Mo₃Ag [Pm-3m], same cell size and shape as Mo₃Ni; WC; calculated energy gap 0.0 eV
antifluorite dilithium selenide [Fm-3m]; DFT-PBE; V/N 18 A^3/atom; vs experiment: volume = 18.05 Å³/atom (diffraction)
Sc₂GaC₂ [I4/mmm]; PET-OMAD-S (machine-learned potential); elastic stiffness coefficient c44 76.05 GPa; Poisson's ratio (Hill) 0.205; longitudinal sound velocity vl (polycrystalline) 7.565 km s⁻¹; speed of sound (shear waves, polycrystal) 4.609 km s⁻¹; Debye characteristic temperature from elastic data 638.0 K
Ruddlesden-Popper distrontium titanate, -1% strain applied along the [001] axis; DFT-PBEsol; lowest zone-center optical phonon frequency (negative if imaginary) 114.6 cm⁻¹; average lattice thermal conductivity at room temperature 5.394 W m-1 K-1; κL (⊥ c, 300 K) 5.631 W m-1 K-1; phonon thermal conductivity along the c-axis at room temperature 4.921 W m-1 K-1; average κL at room temperature (isotopically pure) 5.410 W m-1 K-1; vs experiment: Sr2TiO4 (I4/mmm): thermal conductivity = 2.9 W/(m K) (film, 200 nm, along c, 295 K, time-domain thermoreflectance)
ilmenite NaSbO3 [R-3]; DFT-PBEsol; elastic stiffness coefficient c33 88.36 GPa; elastic stiffness coefficient c44 21.10 GPa; Poisson's ratio (Hill) 0.294; longitudinal sound velocity vl (polycrystalline) 5.133 km s⁻¹; speed of sound (shear waves, polycrystal) 2.774 km s⁻¹; Debye characteristic temperature from elastic data 390.3 K
O3-NaScO₂; DFT-PBEsol (remark: doubtful); hole effective mass (harmonic mean over directions) 0.963 m0
PdCuSn₂ [P-3m1]; MACE-MPA-0 (machine-learned potential) (remark: without LO-TO splitting); highest-frequency Γ mode without LO–TO splitting 198 cm⁻¹
bcc elemental tantalum; DFT-PBEsol; a-axis length 3.282 Å; crystal density 17.00 g/cm3; ⟨dNN⟩ 2.843 Å; mean bond length at the Ta site for 8-fold coordination 2.843 Å; vs experiment: a = 3.3 Å (bcc, 298 K), density = 16.6 g/cm³ (bulk)
zinc-blende ZnS, +0.75% strain applied along the [111] axis; DFT-PBE; calculated energy gap 2.0 eV; vs experiment: unstrained ZnS (β, zincblende, F-43m): band gap = 3.84 eV
tetragonal thallium indium telluride [I4/mcm]; DFT-HSE06; calculated energy gap 1.2 eV; vs experiment: band gap = 0.86 eV (indirect)
BN (boron nitride) [P-6m2]; non-SCC DFTB+LJ (tight binding); calculated energy gap 3.9 eV; vs experiment: optical gap = 6.04 eV (deep-UV cryogenic micro-photoluminescence of the exciton)
fluorite CdF2 [Fm-3m], at 12 GPa; DFT-r2SCAN; calculated energy gap 4.1 eV; vs experiment: CdF2 (Fm-3m) at ambient pressure: band gap = 7.8 eV (an indirect gap, at an unstated temperature)
half-Heusler ZrCoSb [F-43m], on the lattice of ZrCoBi; DFT-r2SCAN; magnetization M 0.0 μB per atom
fluorite-type AuIn₂, ε_biax = +2% in the (111) plane; RPBE; lowest zone-center optical phonon frequency (negative if imaginary) 91.80 cm⁻¹
tetragonal lanthanum carbide [I4/mmm], ε_biax = +2% in the (001) plane; DFT-r2SCAN; calculated energy gap 0.0 eV; vs experiment: unstrained LaC2 (I4/mmm): band gap = 0 eV (a metal, no gap)
ordered Mg₀.₅Zn₀.₅Te [P6₃mc]; DFT-PBE; hole effective mass (harmonic mean over directions) 0.285 m0